Computed values

- KLiTe (space group P4/nmm), +1.5% biaxial strain in the (001) plane: r²SCAN+D3(BJ) computed Eg (direct) 3.198 eV
- SnSiGe2 (space group Cm), +2% biaxial strain in the (001) plane: PBE0 computed Eg (direct) 1.257 eV
- Pb2HfSnO6 (space group P4mm): SCAN computed Eg (direct) 3.005 eV
- YNbO4 (yttrium niobate) (space group P2_1/c), -1% biaxial strain in the (100) plane: HSE06@PBE computed Eg (direct) 4.167 eV; vs experiment: unstrained YNbO4 (C2/c): optical gap = 4.1 eV (absorbance spectrum)
- K2HI (space group P4/mmm), at 1 GPa: WC computed Eg (direct) 2.937 eV
- C11Si (space group Cm): DFT-PBE computed Eg (direct) 2.485 eV
- Ga2PAs (space group P3m1), +2.4% biaxial strain in the (0001) plane: GW (G0W0 from PBE) computed Eg (direct) 0.988 eV; vs experiment: GaP0.5As0.5 (alloy, F-43m): smallest direct gap = 2.04 eV (polycrystal, 1e+17 carriers per cm³, 300 K, electroreflectance)
- Ga3AlO6 (space group R3), +1.5% uniaxial strain along [0001], other dimensions held: HSE06@PBE computed Eg (direct) 5.033 eV; vs experiment: Al0.5Ga1.5O3 (alloy, monoclinic beta, C2/m): band gap = 5.15 eV (film, XPS energy loss onset)
- HfZr3O8 (space group P-4m2): HSE06@PBE computed Eg (direct) 6.180 eV
- Ge5Si7 (space group P3m1), -1.5% biaxial strain in the (10-10) plane: DFT-PBE (remark: doubtful: the gap is so narrow that the bands may be crossed or inverted) computed Eg (direct) 0.173 eV
- ZnSiN2 (zinc silicon nitride) (space group R3m), -2.4% biaxial strain in the (0001) plane: PBE0@PBE computed Eg (direct) 3.064 eV
- Na3ScF2Cl4 (space group I4/mmm): PBE0 computed Eg (direct) 6.539 eV